[PBEsol] orthorhombic MoAl (#51): volume = 15.0 Å³ per atom
[HISS] monoclinic Zn3Al (#12), +2% biaxial strain in the (010) plane, other dimensions held: lowest optical phonon frequency at Γ (imaginary shown as negative) = 72.99 1/cm
[PBEsol] WFe2Ni (P4/mmm), at 2.5 GPa (remark: without LO-TO splitting): highest optical phonon frequency at Γ = 274 1/cm
[WC] orthorhombic ordered Ga0.25Al0.75Sb (#38): theoretical smallest direct gap = 0.420 eV
[HSE06] orthorhombic strontium peroxide (SrO2) (#63), on the lattice of CaO2: theoretical smallest direct gap = 5.194 eV
[r2SCAN] trigonal MgCd2STe2 (#156): me* = 0.15 m₀
[PBEsol] rhombohedral CsIBr6 (#166), on the lattice of CsICl6 (remark: without LO-TO splitting): highest optical phonon frequency at Γ = 190 1/cm
[r2SCAN] TaIrSi (F-43m), -2.25% biaxial strain in the (001) plane: volume = 17.0 Å³ per atom; vs observed: unstrained TaIrSi (Pnma): volume = 14.64 Å³/atom (diffraction)
[PET-MAD-S 1.6 (machine-learned potential)] orthorhombic Pb3STe2 (#44), on the lattice of Hg3STe2 (remark: doubtful: the cells may differ in a second way, such as a distortion that only some of them made, so their differences needn't come from the stated change; without LO-TO splitting): highest optical phonon frequency at Γ = 239 1/cm
[optPBE-vdW] trigonal InSCl (#156): volume = 29.1 Å³ per atom
[r2SCAN] SnO2 (P1): direction-averaged optical dielectric constant = 2.365, static refractive index n(0) averaged over directions = 1.538; vs observed: SnO2 (P42/mnm): refractive index = 1.997 (at 589 nm); SnO2 (rutile, P42/mnm): electronic permittivity = 4
[PBEsol] trigonal ZrW2Mo2C5 (#156) (remark: without LO-TO splitting): highest optical phonon frequency at Γ = 723 1/cm
[HSE06] monoclinic ordered LuCuSTe0.5Se0.5 (#8): theoretical band gap = 1.72 eV
[r2SCAN] NaCuC2 (P4/mmm), +0.5% uniaxial strain along [100]: strain energy per atom = 0.054 meV per atom, longitudinal stress in uniaxial tension (+) or compression (−) = 0.204 GPa
[r2SCAN] CsK3Cl4 (Cmmm), +3% biaxial strain in the (010) plane: lowest optical phonon frequency at Γ (imaginary shown as negative) = 43.62 1/cm
[r2SCAN+D3(BJ)] Zr2TiSSe5 (Cm): volume = 23.9 Å³ per atom
[r2SCAN] monoclinic Ba2LuZrO6 (#12): volume = 15.4 Å³ per atom
[r2SCAN] monoclinic ordered Sn0.4Si0.6 (#8) (remark: doubtful: the gap is so narrow that the bands may be crossed or inverted): theoretical smallest direct gap = 0.165 eV
[BEEF-vdW] tetragonal lead(IV) sulfide (PbS2) (#140): ΔEf = -0.40 eV per atom
[r2SCAN+rVV10] monoclinic CaInAlCl4F2 (#5): me* = 1.31 m₀
[HISS+SOC] Ca2HgPb (Fm-3m) (remark: doubtful: the gap is so narrow that the bands may be crossed or inverted): theoretical smallest direct gap = 0.235 eV
[PET-MAD-S 1.6 (machine-learned potential)] tetragonal SrAgSCl (#129), +1.2% uniaxial strain along [001]: volume = 23.3 Å³ per atom
[WC] tetragonal zinc sulfide (ZnS) (#87): theoretical band gap = 2.05 eV; vs observed: ZnS (phase not stated): band gap = 3.6 eV (bulk)
[r2SCAN] tetragonal Hg5Zn2S7 (#119): lowest optical phonon frequency at Γ (imaginary shown as negative) = 13.00 1/cm, directionally averaged lattice thermal conductivity κL at 300 K = 0.835 W m-1 K-1, phonon thermal conductivity κph in the plane normal to c at 300 K = 0.995 W m-1 K-1, isotopically pure lattice thermal conductivity κ_pure at 300 K, averaged over x, y and z = 0.844 W m-1 K-1
[M06] monoclinic ordered In0.25Al0.75As0.25Sb0.75 (#8), +1% biaxial strain in the (001) plane: theoretical band gap = 1.41 eV
[PBEsol] CdAl3N (Pm-3m), on the lattice of CdSc3N: mean NN distance = 2.391 Å, average Al-site bond length (2 nearest neighbors) = 2.208 Å
[r2SCAN] trigonal Pb2CdS2Se (#164): theoretical smallest direct gap = 1.109 eV
[PBEsol] trigonal ordered AlP0.5Sb0.5 (#156) (remark: without LO-TO splitting): highest optical phonon frequency at Γ = 412 1/cm
[SOGGA] cubic Hf3TaP (#221): density of electronic states g(E) within roughly 0.2 eV on either side of the Fermi level = 0.675 states/eV per atom
[AM05] wurtzite-kesterite Ag2ZnSiS4, -1.5% biaxial strain in the (010) plane: theoretical band gap = 1.83 eV; vs observed: unstrained Ag2ZnSiS4 (monoclinic, Pc): band gap = 3.28 eV (direct)
[vdW-DF-C09] trigonal NbReSeTe3 (#156): volume = 23.9 Å³ per atom
[HSE06] tetragonal AgZn2GaSe4 (#121): lowest optical phonon frequency at Γ (imaginary shown as negative) = 48.93 1/cm